DFT results

crystal	symmetry	method	K_0 [GPa]	expt.
FeGaO3	Cm, monoclinic	r²SCAN+U	172	FeGaO3 (R3c): bulk modulus 223 GPa (powder, synchrotron X-ray diffraction in a diamond anvil cell)
LiFe2Pd3Al6	C2/m	r2SCAN	132	-
NaInGeAs	R-3m, rhombohedral	r²SCAN+rVV10	43	-
TaFe4Si	Cmc21, orthorhombic	r2SCAN	205	-
Mn4PtAl2B4O12	I-42m, tetragonal	r²SCAN+U	147	-
infinite-layer CaCuO2	-	r²SCAN+U	136	bulk modulus 96 GPa
AlB2-type YB2	-	r2SCAN	167	-
TiCrRuSi	F-43m, cubic	r2SCAN	213	-
FeAl2	Fddd	r2SCAN	116	-
cubic BaZrO3	Pm-3m	r2SCAN	163	-
Hg2GeTe4	I-4, tetragonal	r²SCAN+rVV10	33	-
Ti5V2FeC8	I4/mmm, tetragonal	r2SCAN	275	-
HfTaFe4	F-43m, cubic	r2SCAN	178	-
LiAt	F-43m, cubic	r²SCAN+rVV10	15	-
Be2(BO3)(NO3)	P21, monoclinic	r2SCAN	72	-
NbMoN2	P-6m2	r2SCAN	349	-
MnCoB	Pnma, orthorhombic	r2SCAN	199	-
Th4Ir7Cu	R-3m, rhombohedral	r2SCAN	203	-
Pb2PoS	P-3m1, trigonal	r2SCAN	46	-
Li26AgBi9	P31m, trigonal	r²SCAN+rVV10	31	-
NaCr4N4	I4/m, tetragonal	r2SCAN	116	-
ZrFeSi	P-62m, hexagonal	r2SCAN	142	-
ZnGeSb2	R3m, rhombohedral	r²SCAN+D4	52	-
AgTiF6	P4/m	r²SCAN+rVV10	45	-
ZnGa2S4	Fd-3m, cubic	PBEsol	88	-
ZrTiVMn3	P63mc, hexagonal	PBEsol	207	-
V7Ni	Pm-3	r2SCAN	203	-
Ti7B12	Immm	r2SCAN	250	-
zinc-blende SnGe	-	r2SCAN	54	-
Zn2Os2O7	I4122, tetragonal	r2SCAN	164	-
Sc2Ti3Be2B8N2	P-3m1, trigonal	PBEsol	238	-
PrMn2GeSi	I4mm, tetragonal	r2SCAN	85	-